First-principles data

- Ta2O5 [Pmmn], -1.5% biaxial strain in the (100) plane: PBE volume 14 Å³/atom; vs experiment: unstrained Ta2O5 (Pmmm): volume 12.73 Å³/atom (diffraction)
- SnSe, sheet, +2.25% biaxial strain in its plane: MACE-MPA-0 (machine-learned potential) lowest optical phonon at the zone centre (negative if imaginary) 42.77 cm⁻¹
- PtCoNi6 [R-3m, No. 166]: r2SCAN density of states within about 0.2 eV of the Fermi level 1.004 states/eV per atom, spin polarisation near the Fermi level -70.76 %, largest spin moment on one atom 2.129 μB
- C15 HfZn2 [Fd-3m]: PBE density of states within about 0.2 eV of the Fermi level 1.145 states/eV per atom
- Rb2TaNbO6 [P4/mmm, No. 123]: PBEsol bulk modulus 194 GPa
- weberite-type Y3TaO7 [C222_1, No. 20], -1% uniaxial strain parallel to [010]: optB88-vdW computed smallest direct gap 3.879 eV
- Ba6AgIn [P-6m2, No. 187]: MACE-MPA-0 (machine-learned potential) (remark: without LO-TO splitting) top optical phonon 86 cm-1
- zinc-blende InP, biaxially strained by +2% in the (001) plane: rev-vdW-DF2 lowest optical phonon at the zone centre (negative if imaginary) 278.9 cm⁻¹